Simulation summary

Within MACE-MPA-0 (machine-learned potential), NiSi2 (space group Fm-3m) is found to have a volume of 13.5 Å³ per atom. In experiments on it, the volume is 13.17 Å³/atom (diffraction).
BaBi2Te4 (space group #166) was studied in r²SCAN+rVV10, where its volume equals 37.1 Å³ per atom.
Within TM, CaCu2P (space group I-4m2) is found to have a volume of 17.7 Å³ per atom.
TiGeO4 (space group I-4m2) (-2.4% biaxial strain in the (110) plane) was studied in PBEsol+U, where its volume equals 10.8 Å³ per atom.
Within SOGGA, Pd2CuAl3 (space group #123) is found to have a volume of 13.6 Å³ per atom.
8H-zinc monosulfide was studied in Stillinger-Weber (force field), where its volume equals 19.7 Å³ per atom. In the lab, it shows a volume of 19.71 Å³/atom (8-layer polytype, diffraction).
Hf3C2P (space group #164) was studied in r²SCAN+D3(BJ)-ATM, where its volume equals 14.1 Å³ per atom.
WVIr2 (space group P4/mmm) was studied in r2SCAN, where its volume equals 14.3 Å³ per atom.
Nb4Ir4Ga2BiSb (space group #82) was studied in MACE-MPA-0 (machine-learned potential), where its volume equals 19.9 Å³ per atom.
Y3As2Bi (space group #164) (biaxially strained by +1.6% in the (0001) plane) was studied in r²SCAN+D3(BJ)-ATM, where its volume equals 27.0 Å³ per atom.
Hf2Ti4C3N (space group C2) was studied in PBEsol, where its volume equals 12.7 Å³ per atom.
Within r²SCAN+SOC, Sc3Pt2In (space group #123) is found to have a volume of 19.3 Å³ per atom.
CuIn4 (space group Pm-3m) was studied in r2SCAN, where its volume equals 26.1 Å³ per atom.
Nb4V2CN5 (space group #156) was studied in PET-OMAD-S (machine-learned potential), where its volume equals 9.9 Å³ per atom.
Within optB88-vdW, NbAl4 (space group #166) is found to have a volume of 17.2 Å³ per atom.
Within r2SCAN, In3Se2S2 (space group #12) is found to have a volume of 24.0 Å³ per atom.
Within HSE06+D3(BJ), WVS3Te (space group P3m1) is found to have a volume of 18.0 Å³ per atom.
CV2 (space group #164) was studied in r2SCAN, where its volume equals 10.8 Å³ per atom. Experiment gives CV2 (Pbcn) a volume of 10.99 Å³/atom (diffraction).
Within r2SCAN, SnPtTe4 (space group #10) is found to have a volume of 28.7 Å³ per atom.
Within MACE-MPA-0 (machine-learned potential), Pd2CdZn6 (space group #189) is found to have a volume of 15.8 Å³ per atom.
SrRhSn (space group #129) (uniaxially strained by +1% along [110]) was studied in MACE-MPA-0 (machine-learned potential), where its volume equals 27.4 Å³ per atom.
ordered Pd2Si0.75Ge0.25 (space group #107) was studied in HISS, where its volume equals 14.6 Å³ per atom.
Within r²SCAN+D3(BJ), YCuIn (space group P-62m) is found to have a volume of 20.5 Å³ per atom.
Within r2SCAN, KSnS3 (space group P-1) is found to have a volume of 28.0 Å³ per atom.